First-principles data

At the r2SCAN+rVV10 shifted to the HSE06 gap level, cesium hexachlorocerate(IV) (space group P-3m1) shows a RI at 589 nm (polarization ⊥ c) of 1.87 and a refractive index n in the crystallographic c direction at λ = 589 nm of 1.83.

According to r2SCAN shifted to the HSE06 gap, CsPaF₆ (space group R-3) has a RI at 589 nm (polarization ⊥ c) of 1.51 and a refractive index n in the crystallographic c direction at λ = 589 nm of 1.53.

According to r2SCAN shifted to the HSE06 gap, Sr₂(BO₃)Br (space group P-3m1) has a RI at 589 nm (polarization ⊥ c) of 1.74 and a refractive index n in the crystallographic c direction at λ = 589 nm of 1.72.

According to r2SCAN shifted to the HSE06 gap, potassium hexanitroruthenate(II) (space group R-3) has a RI at 589 nm (polarization ⊥ c) of 1.80 and a refractive index n in the crystallographic c direction at λ = 589 nm of 1.79.

At the r2SCAN shifted to the HSE06 gap level, Ca₂Mg(CO₃)₃ (space group P31c) shows a RI at 589 nm (polarization ⊥ c) of 1.69 and a refractive index n in the crystallographic c direction at λ = 589 nm of 1.52.

According to r2SCAN shifted to the HSE06 gap, KBiTeO₆ (space group P312) has a RI at 589 nm (polarization ⊥ c) of 1.95 and a refractive index n in the crystallographic c direction at λ = 589 nm of 1.82.

According to r2SCAN+rVV10 shifted to the HSE06 gap, C₆H₈MnO₄ (space group C2/c) has an index of refraction at 589 nm approximately perpendicular to the bc-plane of 1.56, a refractive index at 589 nm for light polarized along b of 1.61 and a refractive index at 589 nm at 4° to the c axis of 1.66.

At the r2SCAN+rVV10 shifted to the HSE06 gap level, C₁₈H₁₆ClN₂OP (space group P-1) shows a n (λ = 589 nm, E at 35° to a) of 1.67, a refractive index at 589 nm at 55° to the c axis of 1.82 and a refractive index at 589 nm at 41° to the c axis of 2.01.

At the r2SCAN shifted to the HSE06 gap level, Sr₂Ag₂IrO₆ (space group C2/m) shows a refractive index at 589 nm for light polarized along b of 2.43, a n (λ = 589 nm, E at 30° to a) of 2.40 and a refractive index at 589 nm at 34° to the c axis of 2.93.

At the r2SCAN shifted to the HSE06 gap level, KIrIO₆ (space group P312) shows a RI at 589 nm (polarization ⊥ c) of 2.11 and a refractive index n in the crystallographic c direction at λ = 589 nm of 1.88.

At the r2SCAN shifted to the HSE06 gap level, Rb2CuCl4·2H2O (space group P42/mnm) shows a RI at 589 nm (polarization ⊥ c) of 1.65 and a refractive index n in the crystallographic c direction at λ = 589 nm of 1.64. In experiments on it, the refractive index is 1.648 (at 589 nm, in the basal plane, grain immersion in white light) and the refractive index is 1.621 (at 589 nm, along c, grain immersion in white light).

According to r2SCAN shifted to the HSE06 gap + spin-orbit coupling, Pb3S2Cl2 (space group C2/m) has a n (λ = 589 nm, E at 15° to a) of 2.53, a refractive index at 589 nm for light polarized along b of 2.74 and a refractive index at 589 nm at 33° to the c axis of 3.26.